DFT results

PET-MAD-S 1.6 (machine-learned potential) predicts that silicon on the germanium site (next to 1 Ni, 3 Ru and 5 Ti) in Ti2RuNiGe2 (#31) (site fraction 1/8) has a substitution energy of -0.78 eV.
PBEsol gives tin on the cobalt site in Mg2CrCo3S8 (#166) (site fraction 1/6) (remark: not the ground state) a computed widest gap near the Fermi level of 0.267 eV and a computed gap between filled and empty levels of 0.000 eV.
r2SCAN gives the (110) surface of rock-salt GaTe (Fm-3m) (8.2 Å film) (remark: doubtful) a work function of 4.72 eV.
MACE-MPA-0 (machine-learned potential) predicts that plutonium oxychloride(100) (#129) (9.8 Å thick) has a surface energy of 0.67 J/m2.
MVS predicts that gallium on the germanium site in PdGeSe3 (#12) (site fraction 1/6) has a computed widest gap near the Fermi level of 0.939 eV and a computed gap between filled and empty levels of 0.000 eV.
PBEsol gives Ta3Nb2Fe (Cmmm) a density of states within about 0.4 eV of the Fermi level of 0.935 states/eV per atom, a spin polarisation near the Fermi level of 3.23 % and a largest spin moment on one atom of 0.385 μB.
r2SCAN+SOC predicts that Sc2Pt2Ga3Al(010) (#8) (6.3 Å thick) (remark: doubtful: it includes the strain energy of another functional's geometry) has a surface energy of 1.71 J/m2.
r2SCAN predicts that gallium(III) arsenide (#36) has a computed band gap of 0.96 eV. Experiment gives GaAs (cubic, F-43m) a band gap of 1.35 eV.
PET-MAD-S 1.6 (machine-learned potential) predicts that Mg2Pd3Sb (P-3m1) has a shear modulus (Hill average) of 28.91 GPa, a Young's modulus (Hill average) of 78.94 GPa, an elastic constant C11 of 156.8 GPa, an elastic constant C12 of 71.55 GPa, an elastic constant C13 of 61.22 GPa and an elastic constant C33 of 177.7 GPa.
SevenNet-l3i5 (machine-learned potential) predicts that VMo4Si3 (#140) has a volume of 14.1 Å³/atom.
HSE06 gives a neutral Sb vacancy in Hg2Sb2O7 (Fd-3m) (44-atom cell, from the pure elements) (remark: doubtful: it includes the strain energy of another functional's geometry) a defect formation energy of 15.72 eV.
HSE06+D3(BJ) predicts that lead on the vanadium site (4-fold site) in β-vanadium(V) oxide (#11) (site fraction 1/8) has a computed widest gap near the Fermi level of 2.342 eV, a computed gap between filled and empty levels of 2.342 eV, a net spin moment of the cell of 1 μB and a largest spin moment on one atom of 0.763 μB. As measured, undoped V2O5 (orthorhombic Pmmn) has an optical gap of 2.08 eV (powder, 300 K, UV-vis diffuse reflectance).
r2SCAN predicts that a neutral Ag-on-Al antisite (site 1 of 3) in Ba2Ag3ZnAl4 (P-4m2) (40-atom cell, from the pure elements) has a defect formation energy of 0.21 eV.
r2SCAN predicts that ScVFe2(110) (#123) (6.2 Å thick) (remark: doubtful) has a mean distance to the nearest neighbour of 2.523 Å, a distance between the film's outermost nuclei of 5.072 Å and a shortest distance between two atoms of 2.454 Å.
r2SCAN predicts that silicon on the indium site (site 2 of 2) in In2GaAl3P6 (#6) (site fraction 1/4) has a lattice constant a of 6.877 Å, a lattice constant b of 3.921 Å, a lattice constant c of 9.567 Å, a mean distance from the doped site to its 4 nearest neighbours of 2.322 Å and a change in volume per atom of -2.752 %.
LDA gives gold on the nickel site in ZrNi4In (#216) (site fraction 1/16) (remark: doubtful: it includes the strain energy of another functional's geometry) a substitution energy of 0.53 eV.
HSE06+D3 gives a sheet of BiRhBr6 (#5) (thickness of 2 layers) a mean distance to the nearest neighbour of 2.535 Å, a height between the outermost atoms of 9.410 Å and a mean spacing of the layers of 6.394 Å.
r2SCAN predicts that N substituting for O in Ba3InO (Pm-3m) (12.5% N) has a lattice constant a of 5.516 Å, a mean distance from the doped site to its 6 nearest neighbours of 2.714 Å and a change in volume per atom of 0.645 %.
PBEsol gives ZnCd3Ge2Pb2As8 (#5) a density of states within about 0.4 eV of the Fermi level of 0.204 states/eV per atom and an energy of mixing from Zn2GePbAs4 and Cd2GePbAs4 in the I-42m structure of 3.042 meV/atom.
r2SCAN predicts that a neutral N vacancy (site 3 of 7) in Sc4InAl2N7 (Cm) (42-atom cell) has a mean outward shift of the defect site's first shell of neighbours of 0.074 Å and a largest shift of a host atom of 0.123 Å.
PBEsol gives MoCo2(10-10) (#194) (12.0 Å thick) a mean distance to the nearest neighbour of 2.378 Å, a distance between the film's outermost nuclei of 10.85 Å and a shortest distance between two atoms of 2.199 Å.
HSE06 gives ZnGaNO(010) (#26) (11.2 Å thick) a surface energy of 1.43 J/m2.
PBEsol predicts that Cd4ZrTiO8 (#17) has an onset of strong absorption (10 per μm) of 2.916 eV, a reflectance at 589 nm of 19.16 %, a refractive index at 589 nm of 2.557, an extinction coefficient at 589 nm of 0.015, a refractive index at 193 nm of 1.985 and an extinction coefficient at 193 nm of 1.064.
WC gives alpha-polonium a volume of 36.5 Å³/atom. Experiment gives it a volume of 37.43 Å³/atom (283 K, diffraction).